DFT results

compound	symmetry	system	experiment	method	remark	result
Co₂Pt	I4₁/amd, #141	-	-	MEAM (force field)	-	atomic volume 12.9 A^3/atom
CGa₆Ta₁₀	P3̄1m, #162	Pb_Ga, 1 in 12	-	LDA	doubtful: it includes the strain energy of another functional's geometry	ΔE_sub 2.33 eV
ordered W₀.₅Mo₀.₅Ge	-	film, in (112̄0) orientation,, about 10 Å thick, with As for the outermost Ge	-	PBEsol	-	density of states N(E) averaged over approximately E_F ± 0.2 eV 0.681 states/eV per atom
B₄Fe₃ (010) surface	Immm, #71	5.9 Å film	-	HSE06	doubtful	work function φ 5.11 eV
AsCsH (010) surface	C2/m, #12	5.6 Å film	-	LDA	-	ionisation energy 1.77 eV
LaMnSbO6	P312	(11-20) surface, 5.1 Å film	-	r2SCAN	-	largest local magnetic moment (spin contribution) 2.409 μB
InLu₂N₅Sc₂	C2, #5	-	-	OFR2	-	calculated energy band gap 0.87 eV
AuRbS₂ (101) surface	P4/mbm, #127	14.5 Å film	-	r2SCAN	-	electron affinity (EA) 3.30 eV
Al₃La₂SiZn₄	C222, #21	Mg_Zn (site 2 of 3), 1 in 12	-	vdW-DF2	-	density of states N(E) averaged over approximately E_F ± 0.4 eV 0.308 states/eV per atom
Sc5Si2Sb	Fmmm	-	-	r2SCAN	-	lattice parameter along the a axis 10.23 Å; b lattice parameter 10.25 Å; c lattice constant 12.68 Å
Pd₈Sn	I4/mmm, #139	-	-	SevenNet-l3i5 (machine-learned potential)	-	G_VRH 42.37 GPa; VRH Young's modulus 116.6 GPa; single-crystal elastic constant C11 232.2 GPa; single-crystal elastic constant C12 101.0 GPa; single-crystal elastic constant C13 140.4 GPa; single-crystal elastic constant C33 186.9 GPa
Si₃Ti₂V (010) surface	Amm2, #38	7.5 Å film	-	PBEsol	-	average nearest-neighbour interatomic distance 2.504 Å; film thickness (nucleus to nucleus) 5.782 Å; shortest nearest-neighbor distance 2.418 Å
B₂CdGeO₆	R3̄, #148	In_B, 1 in 8	-	PBEsol	-	ΔE_sub 4.67 eV
Hf2CuGe	P21/m	(010) surface, 11.2 Å film	-	HSEsol	-	calculated energy band gap 0.00 eV
Ga₃Rh₄Sc	Pmmm, #47	V_Ga⁰ (next to 6 Ga and 8 Rh), 32-atom cell, from the pure elements	-	HSE06	doubtful: it includes the strain energy of another functional's geometry	formation enthalpy 1.88 eV
double perovskite MgNd₂O₆Ti	-	-	a = 5.46 Å (295 K, joint Rietveld fit of neutron and X-ray powder diffraction, on the paper's own axes)	PBEsol	-	lattice parameter along the a axis 5.408 Å; b lattice parameter 5.592 Å; c lattice constant 9.410 Å; mass density 6.510 g cm⁻³; average nearest-neighbour interatomic distance 2.036 Å; lattice angle β of the conventional cell 125.1 deg
D03 AlCu₃	-	Zr_Cu (next to 8 Cu), 1 in 24	-	r2SCAN	-	lattice parameter along the a axis 5.859 Å; average distance from the dopant site to its 8 nearest neighbors 2.637 Å; relative variation of the volume per atom 3.959 %
Nb₃Ru	Fm3̄m, #225	Mo_Nb (next to 8 Nb), 1 in 24	-	PBEsol	-	ΔE_sub -0.13 eV
Ca₂SnTe₃ (100) surface	Immm, #71	8.9 Å film	-	PBEsol	doubtful	surface energy γ 0.47 J/m2
CoGe₂La₂	C2/m, #12	Co_Ge⁰ (9-fold site), 30-atom cell	-	r2SCAN+rVV10	-	density of states N(E) averaged over approximately E_F ± 0.4 eV 0.664 states/eV per atom; near-E_F spin polarization -30.34 %; net magnetic moment of the simulation cell (spin only) 5.731 μB; largest local magnetic moment (spin contribution) 1.573 μB
tetragonal silver indium disulfide	-	Ti_Ag, 1 in 8	-	PET-OMat-S (machine-learned potential)	-	ΔE_sub -0.37 eV
calcium pyroantimonate	Fd3̄m, #227	Ca_Sb⁰, 44-atom cell	-	r2SCAN	-	average outward displacement of the defect's nearest neighbors 0.245 Å; largest displacement magnitude among host-lattice atoms 0.287 Å
CsGaBr4	Pnma	(100) surface, 12.2 Å film	-	HSE06	-	average nearest-neighbour interatomic distance 2.569 Å; film thickness (nucleus to nucleus) 11.87 Å; shortest nearest-neighbor distance 2.320 Å
Tl4SSe	C2/m	(010) surface, 8.7 Å film	-	vdW-DF2	-	electron affinity (EA) 3.81 eV
H₆LiNaSi	P312, #149	Li_Si⁰, 72-atom cell	-	HSE06	doubtful	net magnetic moment of the simulation cell (spin only) 0.000 μB; largest local magnetic moment (spin contribution) 0.000 μB
dizirconium carbide	C2/m, #12	Cl_C, 1 in 12	-	HSE06	doubtful: it includes the strain energy of another functional's geometry	ΔE_sub 1.39 eV
GeN₂OSi	Pmm2, #25	V_Ge⁰, 40-atom cell, from the pure elements	-	PBEsol	-	formation enthalpy 10.15 eV
BaCoFeP₂	I4̄m2, #119	-	-	PBEsol+DMFT	-	largest long-lived d-shell local moment in the paramagnetic state 0.145 μB; max. d-shell μ_inst 1.705 μB; quasi-particle mass in units of the bare band mass 1.235
S₄SnTl₂Zn	C2, #5	-	-	GLLB-SC	doubtful	average electron effective mass 0.94 m_0
Al₂MoO₆ (001) surface	P4₂/mnm, #136	17.1 Å film	-	r2SCAN-L	-	electron affinity (EA) 3.91 eV
BaPt₄Si₄ (100) surface	I4/m, #87	4.2 Å film	-	r2SCAN	doubtful	density of states N(E) averaged over approximately E_F ± 0.2 eV 0.395 states/eV per atom
Ti6IrPd	Pm-3	-	-	PBEsol	-	density of states N(E) averaged over approximately E_F ± 0.4 eV 1.335 states/eV per atom